EAM (force field) gives CoNiCuAl3 (P3m1) a volume of 13 Å³/atom.

DFT (PBEsol) gives CdZnSi$_2$As$_4$ (No. 82) a lowest zone-centre optic mode frequency (negative when imaginary) of 56.26 cm⁻¹.

DFT (r2SCAN) gives AgGeSb (No. 216) a formation enthalpy of 0.3 eV atom⁻¹.

revPBE0 predicts that HfSe2 (R-3m) (at 1 GPa) has a computed lowest direct band-gap energy E$_{dir}$ of 2.914 eV. In the lab, HfSe2 (1T, P-3m1) at ambient pressure shows a smallest direct gap of 2.02 eV (reflectivity).

DFT (r2SCAN) predicts that RbMgCl3 (Pm-3m) (-1% biaxial strain in the (110) plane) (remark: without LO-TO splitting) has an ω$_{max}$(Γ) of 290 cm⁻¹.

TASK predicts that RbBaF3 (R3c) (remark: doubtful) has a hole conductivity effective mass (directional harmonic mean) of 2.858 mₑ.

MN12-SX predicts that Li$_6$S$_2$Se (No. 139) (-0.75% equibiaxial strain in (001)) has a computed bandgap energy of 3.9 eV.

hybrid DFT (HSE06) gives Mn2Ge (P63/mmc) (+1% biaxial strain in the (0001) plane, other dimensions held) a computed bandgap energy of 0.0 eV.

DFT (r2SCAN) gives Li$_4$Br$_2$IClF$_4$ (No. 38) (remark: doubtful) a hole conductivity effective mass (directional harmonic mean) of 1.057 mₑ.

hybrid DFT (HSE06) predicts that BeMg$_4$Se$_5$ (No. 82) (keeping the BeCd$_4$Se$_5$ lattice) has a computed bandgap energy of 3.4 eV.

DFT (PBEsol) gives AuZn$_5$ (No. 189) (-0.5% equibiaxial strain in (0001)) a lowest zone-centre optic mode frequency (negative when imaginary) of 85.18 cm⁻¹.

mTASK predicts that SrCaO$_2$ (No. 166) has an electron band mass of 0.55 mₑ.

GFN1-xTB (tight binding) predicts that SnSi$_2$ (No. 156) (+2.4% equibiaxial strain in (0001)) has an E(ε) − E(0) of 10.55 meV per atom and an average in-plane stress (tensile positive) of 2.660 GPa.

MS1 predicts that Ba$_2$HfZrO$_6$ (No. 225) (under 10 GPa pressure) has a computed bandgap energy of 3.9 eV.

PET-OMat-S (machine-learned potential) predicts that Nb$_4$SiCN$_2$ (No. 25) has a formation enthalpy of -0.4 eV atom⁻¹.

DFT (PBEsol) predicts that NaLi3Cu4S4 (C2/m) has an electron band mass of 0.16 mₑ.